Calculated properties

| Compound | Symmetry | System | Functional | Result | experimental value |
|---|---|---|---|---|---|
| Nb<sub>3</sub>Te<sub>2</sub> (niobium telluride) | I4/mmm | -1.5% uniaxial strain parallel to [110] | r2SCAN+D3(BJ) | lattice constant a 3.470 Å; lattice constant c 18.30 Å; density 8.050 g/cm³; mean distance to the nearest neighbour 2.852 Å; shortest distance from Nb to its first shell of neighbours 2.850 Å; longest distance from Nb to its first shell of neighbours 3.020 Å | - |
| Na<sub>3</sub>TaF<sub>8</sub> (sodium tantalum fluoride) | C2/c | at 4 gigapascals | r2SCAN meta-GGA | lattice constant a 11.20 Å; lattice constant b 5.198 Å; lattice constant c 10.74 Å; density 4.915 g/cm³; mean distance to the nearest neighbour 2.048 Å; shortest distance from Ta to its first shell of neighbours 1.979 Å | Na3TaF8 (C2/c): a = 11.52, b = 5.38, c = 11.21 Å (X-ray diffraction, on the paper's own axes) |
| AgCuIn<sub>2</sub>Se<sub>4</sub> (silver copper indium selenide) | I-42m | - | r2SCAN meta-GGA | lattice constant a 5.947 Å; lattice constant c 11.86 Å; density 5.678 g/cm³; mean distance to the nearest neighbour 2.494 Å | - |
| Hf2SSeTe2 | Pmm2 | under 2 GPa | r2SCAN meta-GGA | lattice constant a 3.775 Å; lattice constant b 12.11 Å; lattice constant c 7.285 Å; density 7.212 g/cm³; mean distance to the nearest neighbour 2.610 Å; shortest distance from Se to its first shell of neighbours 2.511 Å | - |
| C<sub>24</sub>H<sub>22</sub>N<sub>2</sub>O<sub>4</sub> | P-1 | - | r2SCAN+D3(BJ) | lattice constant a 4.990 Å; lattice constant c 16.14 Å; density 1.429 g/cm³; mean distance to the nearest neighbour 1.154 Å; shortest distance from H to its first shell of neighbours 1.079 Å; longest distance from H to its first shell of neighbours 1.094 Å | - |
| Au<sub>2</sub>AgCuBa<sub>4</sub>O<sub>8</sub> | I4/mmm | - | r2SCAN meta-GGA | lattice constant a 5.547 Å; lattice constant c 18.26 Å; density 7.347 g/cm³; mean distance to the nearest neighbour 2.156 Å | - |
| LiC<sub>12</sub> (lithium carbide) | - | nanosheet | r2SCAN meta-GGA | lattice constant a 4.283 Å; mean distance to the nearest neighbour 1.498 Å; height between the outermost atoms 3.740 Å | - |
| ZrPo | P63/mmc | +0.5% uniaxial strain along [1-100] | r2SCAN meta-GGA | lattice constant a 3.847 Å; lattice constant c 8.205 Å; density 9.514 g/cm³; mean distance to the nearest neighbour 3.020 Å; shortest distance from Zr to its first shell of neighbours 3.020 Å; longest distance from Zr to its first shell of neighbours 3.022 Å | unstrained ZrPo (P63/mmc): a = 4.031, c = 6.907 Å |
| MnS<sub>6</sub>F<sub>2</sub> | C2/m | spins antiparallel between neighbouring (010) planes | r2SCAN+rVV10 | lattice constant a 8.939 Å; lattice constant b 10.47 Å; lattice constant c 3.544 Å; density 2.856 g/cm³; mean distance to the nearest neighbour 2.088 Å | - |
| ordered MoS<sub>0.5</sub>Se<sub>1.5</sub> | Cm | at 1.5 gigapascals | r2SCAN+rVV10 | lattice constant a 11.74 Å; lattice constant b 6.499 Å; lattice constant c 8.534 Å; density 6.377 g/cm³; mean distance to the nearest neighbour 2.476 Å; shortest distance from Se to its first shell of neighbours 2.484 Å | - |
| C<sub>6</sub>H<sub>4</sub>F<sub>8</sub>N<sub>2</sub>O<sub>6</sub> | P-1 | - | r2SCAN+D3(BJ) | lattice constant a 4.975 Å; lattice constant b 6.388 Å; lattice constant c 8.836 Å; density 2.135 g/cm³; mean distance to the nearest neighbour 1.260 Å | - |
| Sn<sub>3</sub>O<sub>4</sub> (tin oxide) | P2<sub>1</sub>/c | - | r2SCAN+rVV10 | lattice constant a 8.124 Å; lattice constant b 4.846 Å; lattice constant c 5.762 Å; density 6.172 g/cm³; mean distance to the nearest neighbour 2.070 Å; β of the conventional cell 94.83 ° | - |
| V<sub>2</sub>WSi<sub>6</sub> (vanadium tungsten silicide) | C222 | - | r2SCAN meta-GGA | lattice constant a 4.580 Å; lattice constant b 7.906 Å; lattice constant c 6.368 Å; density 6.542 g/cm³; mean distance to the nearest neighbour 2.475 Å; shortest distance from W to its first shell of neighbours 2.548 Å | - |
| Pu-Rh compound PuRh<sub>3</sub> | Pm-3m | (111) in-plane biaxial strain of +1.2% | r2SCAN meta-GGA | lattice constant a 3.986 Å; density 14.50 g/cm³; mean distance to the nearest neighbour 2.796 Å; shortest distance from Pu to its first shell of neighbours 2.796 Å; longest distance from Pu to its first shell of neighbours 2.841 Å; strain normal to the (111) plane -1.192 % | unstrained PuRh3 (AuCu3 type, Pm-3m): a = 4.008 Å |
| Y6WO12 | R-3 | -1% uniaxial strain along [0001] | HSE06 hybrid DFT | lattice constant a 9.769 Å; lattice constant c 9.214 Å; density 5.948 g/cm³; mean distance to the nearest neighbour 2.088 Å; shortest distance from Y to its first shell of neighbours 2.181 Å; longest distance from Y to its first shell of neighbours 2.697 Å | unstrained Y6WO12 (Fm-3m): density 6000 kg/m³; unstrained Y6WO12 (R-3): a = 9.755, c = 9.313 Å (powder X-ray diffraction) |
| Sn<sub>2</sub>Ti<sub>2</sub>S<sub>5</sub>Se<sub>3</sub> | P3m1 | at 2 gigapascals | HSE06+D3 | lattice constant a 3.555 Å; lattice constant c 23.16 Å; density 4.783 g/cm³; mean distance to the nearest neighbour 2.506 Å; mean distance from the Ti site to its 6 nearest neighbours 2.490 Å | - |
| Bi<sub>2</sub>MoO<sub>6</sub> (bismuth molybdenum oxide) | Aea2 | - | DFT (PBEsol) | lattice constant a 5.532 Å; lattice constant b 16.22 Å; lattice constant c 5.527 Å; density 8.170 g/cm³; mean distance to the nearest neighbour 1.975 Å | Bi2MoO6 (γ''): density 7.85 g/cm³ (X-ray density, X-ray diffraction) |
| Sr<sub>4</sub>Ba<sub>2</sub>N<sub>3</sub>H<sub>3</sub> | C2/m | (010) in-plane biaxial strain of +0.5% | HSE06 hybrid DFT | lattice constant a 6.579 Å; lattice constant b 11.36 Å; lattice constant c 6.705 Å; density 4.443 g/cm³; mean distance to the nearest neighbour 2.630 Å; shortest distance from N to its first shell of neighbours 2.550 Å | - |
| Zn-Al-Ga compound Zn<sub>3</sub>Al<sub>4</sub>Ga | R-3m | - | r2SCAN meta-GGA | lattice constant a 5.717 Å; lattice constant c 13.19 Å; density 4.986 g/cm³; mean distance to the nearest neighbour 2.749 Å; shortest distance from Zn to its first shell of neighbours 2.749 Å; longest distance from Zn to its first shell of neighbours 2.859 Å | - |
| BaPbF<sub>6</sub> (barium lead fluoride) | R-3 | - | r2SCAN meta-GGA | lattice constant a 7.427 Å; lattice constant c 7.515 Å; density 6.364 g/cm³; mean distance to the nearest neighbour 2.174 Å | - |
| ZnCu<sub>2</sub>GeS<sub>4</sub> | Fmm2 | - | HSE06 hybrid DFT | lattice constant a 7.488 Å; lattice constant b 7.496 Å; lattice constant c 10.72 Å; density 4.342 g/cm³; mean distance to the nearest neighbour 2.270 Å | ZnCu2GeS4 (tetragonal): density 4.3561 g/cm³ (from lattice parameters, X-ray) |
| C<sub>20</sub>H<sub>10</sub>N<sub>4</sub>S<sub>2</sub> | P-1 | at 2 gigapascals | r2SCAN+D3(BJ) | lattice constant a 3.582 Å; lattice constant b 6.863 Å; lattice constant c 14.64 Å; density 1.723 g/cm³; mean distance to the nearest neighbour 1.200 Å; shortest distance from H to its first shell of neighbours 1.026 Å | - |
| Zn<sub>2</sub>Cd<sub>4</sub>S<sub>3</sub>Te<sub>3</sub> | Cm | (001) in-plane biaxial strain of -1% | HSE06 hybrid DFT | lattice constant a 22.55 Å; lattice constant b 4.212 Å; lattice constant c 6.979 Å; density 5.308 g/cm³; mean distance to the nearest neighbour 2.539 Å; shortest distance from S to its first shell of neighbours 2.444 Å | - |
| Fe<sub>2</sub>CrCSn | P4/mmm | (001) in-plane biaxial strain of +1% | DFT (PBEsol) | lattice constant a 3.873 Å; lattice constant c 3.855 Å; density 8.454 g/cm³; mean distance to the nearest neighbour 2.092 Å; shortest distance from Cr to its first shell of neighbours 1.927 Å; longest distance from Cr to its first shell of neighbours 1.927 Å | - |
| ThSnTe<sub>3</sub> (thorium tin telluride) | P2<sub>1</sub>/m | - | r2SCAN meta-GGA | lattice constant a 8.797 Å; lattice constant b 4.399 Å; lattice constant c 9.639 Å; density 7.009 g/cm³; mean distance to the nearest neighbour 3.089 Å; β of the conventional cell 111.3 ° | - |
| ScCo<sub>2</sub>NbO<sub>6</sub> (scandium cobalt niobium oxide) | R3 | - | PBE+U | lattice constant a 5.259 Å; lattice constant c 14.29 Å | - |
| AmCl<sub>3</sub> (americium chloride) | P6<sub>3</sub>/m | - | DFT (PBEsol) | lattice constant a 7.334 Å; lattice constant c 4.121 Å; density 6.046 g/cm³; mean distance to the nearest neighbour 2.827 Å | a = 7.38, c = 4.25 Å (hexagonal), density 5.87 g/cm³ (hexagonal, 298 K) |
| SOI2 | P21/m | - | rev-vdW-DF2 | lattice constant a 4.132 Å; lattice constant b 13.11 Å; lattice constant c 4.357 Å; density 4.263 g/cm³; mean distance to the nearest neighbour 2.044 Å; β of the conventional cell 94.70 ° | - |
| Ti-Co-Cu compound Ti<sub>6</sub>Co<sub>5</sub>Cu | Immm | - | DFT (PBEsol) | lattice constant a 4.181 Å; lattice constant b 5.905 Å; lattice constant c 12.55 Å; density 6.915 g/cm³; mean distance to the nearest neighbour 2.539 Å | - |
| C16H4Cl4N4 | P-1 | at 0.5 GPa | HSE06+D3 | lattice constant a 5.768 Å; lattice constant b 6.142 Å; lattice constant c 10.39 Å; density 1.856 g/cm³; mean distance to the nearest neighbour 1.313 Å; shortest distance from Cl to its first shell of neighbours 1.703 Å | - |
| C<sub>2</sub>MgN<sub>2</sub>Se<sub>2</sub> | P2<sub>1</sub>/c | at 3 gigapascals | HSE06+D3 | lattice constant a 5.376 Å; lattice constant b 3.680 Å; lattice constant c 12.12 Å; density 3.246 g/cm³; mean distance to the nearest neighbour 1.470 Å; shortest distance from C to its first shell of neighbours 1.162 Å | - |
| La-Pd-Au-In compound La<sub>12</sub>PdAuIn<sub>4</sub> | P-62m | - | r2SCAN meta-GGA | lattice constant a 9.093 Å; lattice constant c 8.060 Å; density 6.990 g/cm³; mean distance to the nearest neighbour 3.234 Å; shortest distance from In to its first shell of neighbours 3.398 Å; longest distance from In to its first shell of neighbours 3.701 Å | - |